SrCd3Ga2 (#191) was studied in PET-OMat-S (machine-learned potential) (remark: doubtful: it relaxed to a cell whose proportions differ from the given one's by over 8%), where its volume per atom equals 25 Å3/atom.

SrMgO4 (#5) (+0.5% (100) biaxial strain) was studied in RS-DDH, where its strong-absorption onset (α = 10 μm⁻¹) equals 6.626 eV, its R(589 nm) equals 6.430 %, its refractive index at a wavelength of 589 nm equals 1.679, its extinction coefficient at 589 nm equals 0.000, its refractive index at a wavelength of 193 nm equals 2.048 and its extinction coefficient at 193 nm equals 0.008.

PbZn4Se5 (#119) was studied in PBEsol, where its volume per atom equals 25 Å3/atom.

In experiments on TaPd3 (I4/mmm) at ambient pressure, the volume is 15.01 Å³/atom (diffraction). Within PBEsol, D022 TaPd3 (at a pressure of 5 GPa) is found to have a volume per atom of 15 Å3/atom.

Within r2SCAN, Au2NiSn (#160) ([1-100]–[0001] shear strain: +5.4%) is found to have a calculated electronic band gap of 0.0 eV.

Within SOGGA, C16H12N8Te2 (P-1) (remark: doubtful) is found to have a conduction-band effective mass of 5.25 mₑ.

MnCoNbSi2 (#119) was studied in SOGGA (remark: not the ground state), where its volume per atom equals 13 Å3/atom.

Within HSE06, Si2C3 (C2/m) is found to have a calculated electronic band gap of 1.9 eV.